Compound, Symmetry, Case, Method, Remark, Result, observed
Ag2Cu3Al3, "C2/m, no. 12", -, EAM (force field), -, volume 15.4 Å³/atom, -
SnGeO2, -, sheet, HSEsol, -, ionization potential 6.15 eV, -
CuTaS3, Pnma, -1.2% biaxial strain in the (001) plane, PW91, doubtful: the gap is so narrow that the bands may be inverted, electron effective mass 0.71 m_e, -
tetragonal PbTiO3, -, (001)-plane biaxial strain: -1.5%, PET-OMat-S (machine-learned potential), doubtful: it relaxed to a cell whose proportions differ from the given one's by over 8%, "energy relative to the unstrained cell 3.333 meV/atom; mean in-plane stress, positive in tension -2.554 GPa", -
B4PAsSb2, "Pm, no. 6", -, PET-OMat-S (machine-learned potential), -, volume 15.4 Å³/atom, -
GaAl7N8, "P3m1, no. 156", under 4.5 GPa, PBE, -, volume 10.5 Å³/atom, -
Mn2FeNi3, "Pmmm, no. 47", "-3% [100] uniaxial strain, lateral dimensions fixed", PBEsol, -, calculated band gap 0.00 eV, -
TiNbMoSi6, "P2, no. 3", -, LDA, doubtful: it includes the strain energy of another functional's geometry, formation energy -0.62 eV/atom, -
CdZnSSe, P3m1, "+1.5% biaxial strain in the (0001) plane, other dimensions held", PBEsol, -, calculated smallest direct gap 0.707 eV, "Cd0.5Zn0.5S0.5Se0.5 (wurtzite, P63mc): band gap = 2.45 eV (film, 300 K, optical transmission)"
Mg2Zn5O7, "R3m, no. 160", (10-10)-plane biaxial strain: +1%, r2SCAN, -, lattice constant c 55.79 Å; density 4.834 g/cm³; mean distance to the nearest neighbour 1.978 Å; shortest distance from Mg to its first shell of neighbours 1.966 Å; longest distance from Mg to its first shell of neighbours 1.984 Å; strain normal to the (10-10) plane -1.072 %, -
SnSb2O6, "R3, no. 146", [11-20] axis strained uniaxially by +0.5%, LDA, -, volume 14.6 Å³/atom, -
laffittite (AgHgAsS3), -, (001)-plane biaxial strain: -3%, HSE06@PBE, -, calculated smallest direct gap 2.287 eV, unstrained AgHgAsS3 (Cc): band gap = 1.9 eV (powder)
TiTaGe2, "Pmm2, no. 25", -, PBE, doubtful: it includes the strain energy of another functional's geometry, formation energy -0.28 eV/atom, -
SrCaC2O6, "Pmc21, no. 26", (001)-plane biaxial strain: +0.75%, r2SCAN, -, calculated band gap 5.47 eV, -
NaLiCu2Se2, "P4mm, no. 99", [001] axis strained uniaxially by -3%, PBEsol, -, volume 17.1 Å³/atom, -
TiSi3O8, "C2, no. 5", keeping the GeSi3O8 lattice, PBEsol, -, mean distance to the nearest neighbour 1.639 Å, -
BiInS3, -, "sheet, on the lattice of BiInSe3", PBE+D3(BJ), doubtful, ionization potential 6.36 eV, -
CrFeCo4Ge2, "R-3m, no. 166", (0001)-plane biaxial strain: -1%, PBEsol, -, strain normal to the (0001) plane 0.646 %, -
ScGa2AlN4, "P-42m, no. 111", "+1% equibiaxial strain in (001), other strain components zero", PET-OMAD-S (machine-learned potential), -, "energy relative to the unstrained cell 2.769 meV/atom; mean in-plane stress, positive in tension 3.648 GPa", -
HfGeO4, "I-4m2, no. 119", -, LDA, -, hole mass (harmonic mean over directions) 3.617 m_e, -
W2MoS6, -, 2D sheet, HSE06@PBE, -, calculated smallest direct gap 2.464 eV, -
Ge2Si3, "R-3m, no. 166", -, PBEsol, -, volume 21.1 Å³/atom, -
Ta3NbO10, "Pm, no. 6", under 5 GPa, PBEsol, -, volume 13.5 Å³/atom, -
In2GeS, "R3m, no. 160", -, LDA, -, calculated band gap 0.00 eV, -
Heusler Co2MnGa, -, under 12 GPa, PBEsol, -, volume 10.6 Å³/atom, -
infinite-layer CaCuO2, -, -, PBE, -, volume 12.1 Å³/atom, -
SrCaHf2O6, "P4/mmm, no. 123", under 6 GPa, PET-MAD-S 1.6 (machine-learned potential), -, volume 13.3 Å³/atom, -
GaAl2, "C2/c, no. 15", under 8 GPa, PBEsol, -, density of states within about 0.2 eV of the Fermi level 0.359 states/eV per atom, -
Mo2SSe2Te, "Pm, no. 6", "-3% [010] uniaxial strain, lateral dimensions fixed", PET-OMat-S+D3(BJ) (machine-learned potential), -, "energy relative to the unstrained cell 10.27 meV/atom; uniaxial stress, positive in tension -5.640 GPa", -
β-tin Si, "I41/amd, no. 141", -, PET-OMat-S (machine-learned potential), -, volume 15.3 Å³/atom, Si (Fd-3m): volume = 20.02 Å³/atom (diffraction)
NbTi3Si4, Pmmm, -, PET-MAD-S 1.6 (machine-learned potential), -, volume 14.8 Å³/atom, -
Ge4Se3S, Cmc21, -, r2SCAN, doubtful: it includes the strain energy of another functional's geometry, formation energy -0.20 eV/atom, -